DFT results

Crystal	Symmetry	Case	Theory	Result	experiment
Cu2ZnZrSe4	Fmm2	-	r2SCAN	unit-cell edge length a 8.116 angstrom; length of lattice vector b 8.123 angstrom; c 11.21 angstrom; density 5.386 g/cm^3; average nearest-neighbor distance 2.446 angstrom	-
SrCa3MgIn3	R3m	R3m order with 50% unlike pairs	r2SCAN	unit-cell edge length a 5.529 angstrom; c 27.21 angstrom; density 3.987 g/cm^3; average nearest-neighbor distance 3.320 angstrom	-
ordered RuAs1.5P0.5	Pm	-1.2% biaxial strain in the (001) plane	HSE06	unit-cell edge length a 5.262 angstrom; length of lattice vector b 2.902 angstrom; c 6.129 angstrom; density 8.125 g/cm^3; average nearest-neighbor distance 2.370 angstrom; smallest first-neighbour distance of arsenic 2.378 angstrom	-
MgAl2O4 spinel	Fd-3m	+1.5% uniaxial strain along [111]	HSE06	unit-cell edge length a 8.104 angstrom; density 3.552 g/cm^3; average nearest-neighbor distance 1.923 angstrom; smallest first-neighbour distance of aluminum 1.915 angstrom; d_max from Al to its first coordination shell 1.925 angstrom; mean ε_trans -0.288 %	unstrained MgAl2O4 (face-centred cubic, Fd-3m): a = 8.083 Å; unstrained MgAl2O4 (spinel, Fd-3m): density = 3.6 g/cm³ (298 K)
La2OsRhSi4	Amm2	-1% uniaxial strain along [100]	r2SCAN	unit-cell edge length a 4.092 angstrom; length of lattice vector b 4.292 angstrom; c 17.31 angstrom; density 7.463 g/cm^3; average nearest-neighbor distance 2.576 angstrom; smallest first-neighbour distance of osmium 2.360 angstrom	-
KMg4Sb3	R-3m	-	HSE06	unit-cell edge length a 4.725 angstrom; c 37.91 angstrom; density 3.409 g/cm^3; average nearest-neighbor distance 2.899 angstrom	-
C2H12N12O4	C2/c	at 4 GPa	HSE06+D3	unit-cell edge length a 19.85 angstrom; length of lattice vector b 4.007 angstrom; c 14.42 angstrom; density 1.836 g/cm^3; average nearest-neighbor distance 1.130 angstrom; smallest first-neighbour distance of oxygen 0.987 angstrom	C2H12N12O4 (C2/c): a = 20.62, b = 4.31, c = 15.051 Å (173 K, X-ray diffraction, on the paper's own axes)
W2SSe2Te	P3m1	-	HSE06+D3	unit-cell edge length a 3.286 angstrom; c 13.26 angstrom; density 9.174 g/cm^3; average nearest-neighbor distance 2.510 angstrom; smallest first-neighbour distance of tungsten 2.417 angstrom; d_max from W to its first coordination shell 2.681 angstrom	-
AsO	C2/c	at 3 GPa	r²SCAN+D3(BJ)	unit-cell edge length a 8.636 angstrom; length of lattice vector b 8.645 angstrom; c 6.809 angstrom; density 4.861 g/cm^3; average nearest-neighbor distance 1.805 angstrom; avg. NN distance at the O site (2 neighbors) 1.812 angstrom	-
Na2SrSe2	P-3m1	+2% biaxial strain in the (11-20) plane	HSE06	unit-cell edge length a 4.670 angstrom; c 7.678 angstrom; density 3.396 g/cm^3; average nearest-neighbor distance 2.937 angstrom; smallest first-neighbour distance of selenium 2.874 angstrom; d_max from Se to its first coordination shell 3.250 angstrom	-
TaPt2S3Se3	Cm	-	r²SCAN+D3(BJ)	unit-cell edge length a 12.94 angstrom; length of lattice vector b 3.552 angstrom; c 8.377 angstrom; density 8.095 g/cm^3; average nearest-neighbor distance 2.426 angstrom; conventional-cell β 105.5 degrees	-
CO	Pnma	at 0.5 GPa	HSE06+D3	unit-cell edge length a 7.416 angstrom; length of lattice vector b 5.580 angstrom; c 3.814 angstrom; density 1.179 g/cm^3; average nearest-neighbor distance 1.131 angstrom	CO (solid) at ambient pressure: density = 0.929 g/cm³